Sn2LiAg3H4 (space group C2); GGA-PBEsol; avg. NN distance at the Sn site (2 neighbors) 2.101 angstrom
LiHFePO₅ (space group P1̄), spins ferromagnetic; GGA-PBEsol; magnetic moment 0.56 μB/atom
AlCu (space group Pm-3m), at 8 GPa; optB86b-vdW; DOS near EF (about ±0.2 eV) 0.300 states/eV per atom
dicesium tin hexaiodide (space group Fm3̄m); r²SCAN; lowest optical phonon frequency at Γ (imaginary shown as negative) 11.79 cm-1
WNb₂ (space group P3̄m1); GGA-PBEsol; cell volume per atom 16.7 Å3/atom
NbW₂Si₆ (space group C222), +3% uniaxial strain along [100], other dimensions held; GGA-PBEsol; mean nearest-neighbour distance 2.549 angstrom; minimum first-shell distance around Si 2.529 angstrom; maximum first-shell bond length around silicon 2.799 angstrom
boron nitride (space group P6̄m2), +3% biaxial strain in the (0001) plane; HSE06@PBE; calculated Eg (direct) 5.582 eV; vs measured: BN (hexagonal (layered), P63/mmc): smallest direct gap = 6.42 eV (film, 300 K, photocurrent excitation spectroscopy)
Al₄PbSi (space group R3m); MACE-MPA-0 (machine-learned potential) (remark: doubtful: it relaxed to a cell whose proportions differ from the given one's by over 8%); lowest optical phonon frequency at Γ (imaginary shown as negative) 59.37 cm-1
W₃TaGeSi₇ (space group Cm); r²SCAN; formation enthalpy -0.27 eV/atom
CdZn₄O₅ (space group I4̄m2), on the lattice of MgZn4O5; GGA-PBEsol (remark: doubtful); harmonic average of the effective mass of holes over crystal directions 0.222 mₑ
body-centered cubic elemental magnesium; revPBE; DOS near EF (about ±0.2 eV) 0.422 states/eV per atom
AsTe (space group Fm3̄m), -0.5% biaxial strain in the (001) plane; GGA-PBEsol (remark: without LO-TO splitting); maximum zone-center phonon frequency (no LO-TO splitting) 156 cm-1